At the mBJ level, thortveitite-type Mg$_2$P$_2$O$_7$ (remark: doubtful) shows a hole effective mass m$_h$* harmonically averaged over directions of 2.872 m₀.

At the PET-OMat-S (machine-learned potential) level, HfTa3W4 (P4/mmm) shows a bulk modulus B of 214 GPa.

According to SevenNet-0 (machine-learned potential), LaY$_4$ScO$_9$ (Cm) has a cell volume per atom of 14.1 Å³/atom.

At the SevenNet-l3i5 (machine-learned potential) level, InGa$_6$P$_4$Sb$_3$ (Cm) (ε = +1.5% along [010], all other strain components zero) shows a strain energy E$_s$ of 1.661 meV/atom and a uniaxial stress (+ tensile, − compressive) of 1.401 GPa.

According to DFT-LDA, ZrSe$_2$ (P6$_3$mc) (remark: doubtful: the gap is so narrow that the bands may be crossed or inverted) has a computed direct band gap of 0.907 eV. Measurements on ZrSe2 (P-3m1) find a smallest direct gap of 1.61 eV.

According to PET-OMat-S (machine-learned potential), Ta$_2$FeIr$_3$ (Cmmm) has a polycrystalline shear modulus in the Voigt-Reuss-Hill approximation of 126.8 GPa, an aggregate Young's modulus Y (VRH) of 329.5 GPa, an isotropic Poisson ratio (VRH) of 0.299, a polycrystalline longitudinal elastic wave velocity v$_l$ of 4.898 km/s, a transverse sound velocity v$_t$ of the polycrystalline aggregate of 2.620 km/s and a Debye temperature from elastic constants of 354.1 K.

At the r2SCAN+D3(BJ) level, C5As4 (R3c) shows a hole effective mass m$_h$* harmonically averaged over directions of 1.033 m₀.

According to DD-RSH-CAM, ordered Sn$_{0.5}$Si$_{2.5}$N$_4$ (Pm) has a computed band gap of 5.50 eV.